First-principles data

[PBEsol] rutile-type osmium dioxide, pressure: 5 GPa: volume = 10 Å³ per atom; vs measured: OsO2 (P42/mnm) at ambient pressure: volume = 10.75 Å³/atom (diffraction)
[PBEsol] 6H-silicon carbide: lowest optical phonon at the zone centre (negative if imaginary) = 139.7 cm⁻¹, mean lattice thermal conductivity at 300 K = 358.5 W/(m K), lattice thermal conductivity across the c axis at 300 K = 408.3 W/(m K), lattice thermal conductivity along the c axis at 300 K = 258.8 W/(m K), mean lattice thermal conductivity at 300 K with a single isotope of each element = 404.7 W/(m K); vs measured: thermal conductivity = 5 W/(cm K), or 500 W/(m K) (6H, 300 K), thermal conductivity = 4.9 W/(cm K), or 490 W/(m K) (6H, single crystal, in the basal plane, 300 K, n-type, N impurity 1e17 per cm3, longitudinal heat flow), thermal conductivity = 273 W/(m K) (6H, single crystal, along c, 300 K, semi-insulating)
[PBEsol] NbVMo (I4mm, no. 107): calculated band gap = 0.0 eV
[GFN1-xTB (tight binding)] alpha-gallium nitride, ε_[0001] = -1%, uniaxial: energy relative to the unstrained cell = 0.750 meV/atom, uniaxial stress, positive in tension = -1.843 GPa